Computed values

crystal  symmetry  case  functional  remark  result  experimental value
Ca3ZnO4  #123  -  DFT-PBEsol  -  lowest zone-centre optic mode frequency (negative when imaginary) -162.6 cm⁻¹  -
Ge3Si2C  #156  (0001) in-plane biaxial strain of -0.5%  AM05  -  mean atomic volume 18.2 Å3/atom  -
SrAl2Si2  #164  -  DFT-r2SCAN  -  mean atomic volume 22.7 Å3/atom  -
Ni2Cu5  #166  (0001) in-plane biaxial strain of -1.2%  DFT-PBEsol  -  average DOS within approximately ±0.2 eV of the Fermi level 0.515 states/eV per atom  -
Fe3NiSb3As5  #6  -  DFT-r2SCAN  doubtful: the average over energy may be far from the value at the Fermi level itself, and can even change the other way  average DOS within approximately ±0.4 eV of the Fermi level 0.354 states/eV per atom  -
Au5Bi  #155  uniaxial strain ε = -0.8% along [1-100]  PET-MAD-S 1.6 (machine-learned potential)  doubtful: it relaxed to a cell whose proportions differ from the given one's by over 8%  mean atomic volume 19.4 Å3/atom  -
mercury(II) telluride (HgTe)  #216  -  DFT-PBE  -  unit-cell edge length a 6.666 Å; mass density 7.358 g cm⁻³; average nearest-neighbor distance 2.887 Å  a = 6.453 Å, density = 8.2 g/cm³ (zincblende)
cubic CsPbBr3  Pm-3m  -  DFT-PBEsol  -  unit-cell edge length a 5.868 Å; mass density 4.765 g cm⁻³; average nearest-neighbor distance 3.177 Å  a = 5.874 Å (cubic perovskite); CsPbBr3 (orthorhombic, Pnma): density = 4.86 g/cm³
Pb2SrCl6  #139  lattice fixed to that of Pb2CaCl6  DFT-PBE  -  average nearest-neighbor distance 2.777 Å; mean distance d_avg of the 6 nearest atoms from the Sr site 2.791 Å  -
YInAlN3  #44  -  HSE06@PBE  -  theoretical band gap 2.42 eV  -
Si2CGe  #8  +3.6% shear deformation between [010] and [001]  PET-OMAD-S (machine-learned potential)  -  ΔE vs. the undeformed cell 5.117 meV atom⁻¹; shearing stress 2.980 GPa  -
AuCuSn2  #164  uniaxial strain ∥ [0001]: +3.6%, transverse dimensions constant  DFT-PBEsol  doubtful  uniaxial tensile stress (negative in compression) 5.310 GPa  -
β-moly disilicide  -  (0001) in-plane biaxial strain of +2%  DFT-r2SCAN  -  ΔE vs. the undeformed cell 13.47 meV atom⁻¹; average in-plane stress (tensile positive) 7.890 GPa  -
ruthenium diboride (RuB2)  #59  uniaxial strain ε = -1.6% along [100]  DFT-PBEsol  -  lowest zone-centre optic mode frequency (negative when imaginary) 141.6 cm⁻¹  -
AgCuIn2Se4  #40  -  DFT-r2SCAN  doubtful: it includes the strain energy of another functional's geometry  ΔE vs. I-4 order 43.91 meV atom⁻¹  -
MoNi  #123  -  PET-OMat-S (machine-learned potential)  -  E_f 0.01 eV atom⁻¹  -
B1-MoN  Fm-3m  -  WC  -  average DOS within approximately ±0.2 eV of the Fermi level 0.812 states/eV per atom  -
TiNbO4  #119  uniaxial strain ε = +0.8% along [110]  DFT-PBEsol  -  theoretical band gap 0.00 eV  -
InSi2VO8  #119  -  DFT-PBE  -  theoretical smallest direct gap 1.133 eV  -
MnCoPtNi  #47  -  WC  -  magnetic moment 1.09 μB per atom  -
Pt2GeSi  #123  P = 8 GPa  DFT-r2SCAN  -  average DOS within approximately ±0.2 eV of the Fermi level 0.446 states/eV per atom; average band velocity magnitude at E_F 6.900 10⁵ m/s  -
Cd5HgZn2Se8  #156  -  SevenNet-l3i5+D3(BJ) (machine-learned potential)  -  mean atomic volume 27.4 Å3/atom  -
AlZnInO4  #160  -  DFT-PBE  -  mean atomic volume 11.7 Å3/atom  -
AlGa3As2Sb2  #1  P1 ordering, 46% unlike pairs  PET-OMat-S (machine-learned potential)  -  mean atomic volume 26.9 Å3/atom  -